{"formula": "Mn3GaN", "sg": "Pm-3m, #221", "xc": "PBE", "magnetic moment [μB per atom]": 0.6}
{"formula": "Sr2TiCrO6", "sg": "P4/mmm, #123", "xc": "PBE+U", "magnetic moment [μB per atom]": 0.2}
{"formula": "MnFeP", "sg": "P4/nmm, #129", "xc": "PBE", "magnetic moment [μB per atom]": 0.0}
{"formula": "Fe3Ni2", "sg": "P4/mmm, #123", "xc": "vdW-DF-cx", "magnetic moment [μB per atom]": 1.7, "experiment": "Fe0.6Ni0.4 (alloy, Fm-3m): saturation moment per atom 1.673 μB (5 K, SQUID magnetometry)"}